Compound, Symmetry, Case, Method, Remark, Result, measured
anatase (titanium(IV) oxide), -, -, DFT (LDA), the highest polar mode's, transverse optical phonon frequency at the Γ point 441 cm^-1, -
rock-salt barium monotelluride, Fm-3m, -, RPBE, -, calculated band gap Eg 1.9 eV, -
L21 Ni2NbAl, -, -, vdW-DF2, -, lattice constant a 6.106 Å, a = 5.97 Å
EuPd2Si2, I4/mmm, -, r2SCAN0, "the same as without the splitting, since it is a metal in r²SCAN0", NAC-corrected ω_max at Γ 363 cm^-1, -
Eu2O2(SO4) (europium oxysulfate), C2/c, -, vdW-DF2, -, formation energy -2.5 eV/atom, -
B1 lanthanum monoselenide, -, -, DFT-r2SCAN, -, lattice constant a 6.109 Å, a = 6.066 Å (NaCl type)
NaAsS2, P21/c, on the r2SCAN structure, DD-r2SCANH with spin-orbit coupling, -, calculated band gap Eg 2.5 eV, band gap = 2.23 eV
K2ReH9 (potassium enneahydridorhenate), P-62m, -, PBE0, -, lattice constant a 9.549 Å; lattice parameter c 5.576 Å, "a = 9.585, c = 5.532 Å (powder, synchrotron X-ray diffraction)"
MAX-phase V2GeC, -, -, RPBE, -, bulk modulus 172 GPa, bulk modulus = 165 GPa (MAX phase)
TbScO3 (terbium scandate), Pnma, -, vdW-DF-cx, -, mean atomic volume 12 Å³ per atom, volume = 12.39 Å³/atom (diffraction)
cubic perovskite potassium metatantalate, -, on the r2SCAN+rVV10 structure, DFT-r2SCAN, "of the electrons alone, at long wavelengths", refractive index n 2.21; birefringence magnitude 0.000, "refractive index = 2.24 (cubic perovskite, single crystal, paraelectric phase)"
tetragonal lead(II) titanate, -, on the r2SCAN structure, HISS, -, calculated min. direct gap 4.51 eV, -
blythite (Mn5Si3O12), -, -, r2SCAN+rVV10, -, bulk modulus 166 GPa, "bulk modulus = 151.6 GPa (garnet (blythite), isothermal, high-pressure X-ray diffraction)"
tistarite (dititanium trioxide), -, -, DFT-r2SCAN, -, mean atomic volume 10 Å³ per atom, volume = 10.53 Å³/atom (diffraction)
KTP-type KTA, -, -, DFT-PBEsol, -, lattice constant a 13.142 Å; unit cell dimension b 6.580 Å; lattice parameter c 10.776 Å, "a = 13.103, b = 6.558, c = 10.746 Å (293 K, diffraction, on the paper's own axes)"
bixbyite lutetium sesquioxide, -, -, DFT-r2SCAN, -, mean atomic volume 14 Å³ per atom, volume = 14.04 Å³/atom (diffraction)
hexagonal yttrium disilicide, -, -, DFT-PBEsol, -, formation energy -0.6 eV/atom, -
full-Heusler Rh2MnSn, -, -, r2SCAN+D4, -, formation energy -0.6 eV/atom, -
GdIr2, Fd-3m, -, BEEF-vdW, -, formation energy -0.8 eV/atom, "formation enthalpy = -210 kJ/mol (powder, direct synthesis calorimetry)"
rutile MnF2, P42/mnm, -, BEEF-vdW, without LO-TO splitting, highest-frequency Γ mode without LO–TO splitting 437 cm^-1, highest zone-centre phonon = 476 cm⁻¹ (polarized Raman scattering at room temperature)
Ag2VI3O11, Pbca, -, DFT-PBE, -, mean atomic volume 15 Å³ per atom, -
pyrochlore yttrium dititanate, Fd-3m, -, rev-vdW-DF2, -, mean atomic volume 12 Å³ per atom, "volume = 11.70 Å³/atom (293 K, diffraction)"
brucite MDH, -, -, DFT-r2SCAN, without LO-TO splitting, highest-frequency Γ mode without LO–TO splitting 3839 cm^-1, "highest zone-centre phonon = 3697 cm⁻¹ (brucite, powder, FTIR)"
B1 sodium iodide, -, -, DFT-HSE06, "of the electrons alone, at long wavelengths", refractive index n 1.77; birefringence magnitude 0.000, refractive index = 1.85 (single crystal)